Computed values

GW (G₀W₀@PBE) run on MgCdSSe in Pmm2, under biaxial strain of -3% in the (001) plane, other dimensions fixed finished: computed smallest direct gap = 2.972 eV
RPBE run on TiTaO4 in Cmmm (remark: doubtful: it includes the strain energy of another functional's geometry) finished: energy of formation = -2.63 eV per atom
PBEsol run on calcite-type ZnCO3, [0001] axis strained uniaxially by -2.4% finished: energy relative to the unstrained cell = 2.299 meV/atom, uniaxial stress, positive in tension = -2.942 GPa
PBE run on PbSrHfSnO6 in Pmmm, pressurized to 9 GPa finished: lattice constant a = 4.083 Å, lattice constant b = 5.729 Å, lattice constant c = 5.739 Å, density = 8.509 g/cm³, mean distance to the nearest neighbour = 2.193 Å, shortest distance from O to its first shell of neighbours = 2.019 Å
PET-MAD-S 1.6 (machine-learned potential) run on ZrSiO4 in C2/m finished: volume = 12.2 Å³ per atom [lab value: ZrSiO4 (I41/amd): volume 10.88 Å³/atom (diffraction)]
PBEsol run on AgCuCoSn in F-43m, pressurized to 10 GPa (remark: doubtful) finished: largest spin moment on one atom = 0.000 μB
SevenNet-0 (machine-learned potential) run on ordered In0.2Al0.8N in R3m finished: volume = 11.7 Å³ per atom
PBE run on NiMn in P4/mmm, uniaxial strain ∥ [001]: +1.5%, transverse dimensions constant finished: largest spin moment on one atom = 2.827 μB
PBE run on HfZrSe4, sheet, +3% biaxial strain in its plane finished: lowest optical phonon at the zone centre (negative if imaginary) = 46.07 cm⁻¹
optB88-vdW run on CaCu5-type YCu5 in P6/mmm, -0.5% biaxial strain in the (0001) plane finished: computed band gap = 0.00 eV
LDA run on AlBNP in P-6m2, shear strain of +3% between the [1-100] and [11-20] directions finished: energy relative to the unstrained cell = 5.306 meV/atom, shear stress = 4.082 GPa
PBEsol run on PbCaHf2O6 in P4/mmm finished: energy of formation = -2.89 eV per atom
r2SCAN+D4 run on BiSbSe3, two-dimensional crystal, under an in-plane biaxial strain of +2.25% finished: computed smallest direct gap = 1.205 eV
optB86b-vdW run on rock-salt TiN in Fm-3m finished: volume = 9.5 Å³ per atom [lab value: volume 9.51 Å³/atom (diffraction)]
PBEsol run on Ba2FeTaO6 in P4/mmm, FM state (remark: doubtful: it includes the strain energy of another functional's geometry) finished: energy of formation = -2.65 eV per atom
SevenNet-l3i5 (machine-learned potential) run on SiCO4 in Cc finished: shear modulus (Hill average) = 47.14 GPa, Young's modulus (Hill average) = 104.7 GPa, Poisson's ratio (Hill average) = 0.110, longitudinal speed of sound in a polycrystal = 6.412 km/s, transverse speed of sound in a polycrystal = 4.244 km/s, elastic Debye temperature = 621.5 K
r2SCAN run on HfTiS2Se2, sheet finished: electron affinity = 5.46 eV
PBE+D3(BJ) run on ordered CdTe0.75Se0.25 in P-43m, (111) biaxial strain, ε = -3% finished: lowest optical phonon at the zone centre (negative if imaginary) = 18.47 cm⁻¹
MACE-MPA-0 (machine-learned potential) run on Cd4HgS2Te3 in Cm finished: energy of formation = -0.45 eV per atom
LDA run on PtCrO2 in R-3m (remark: not the ground state; doubtful) finished: density of states within about 0.2 eV of the Fermi level = 0.251 states/eV per atom, spin polarisation near the Fermi level = 19.93 %
PBE+D3(BJ) run on HfGe2TiO8 in Pmm2 finished: volume = 11.2 Å³ per atom
PET-OMat-S (machine-learned potential) run on CoAgTe4 in P21/c finished: bulk modulus = 60 GPa
rev-vdW-DF2 run on CdI2-type FeBr2, [11-20] axis strained uniaxially by -1% finished: volume = 24.1 Å³ per atom [lab value: unstrained FeBr2 (P-3m1): volume 25.63 Å³/atom (293 K, diffraction)]
PBEsol run on alpha-Sr3P2O8 in R-3m, +2% uniaxial strain along [11-20] finished: hole mass (harmonic mean over directions) = 2.063 m_e, energy relative to the unstrained cell = 1.661 meV/atom, uniaxial stress, positive in tension = 2.126 GPa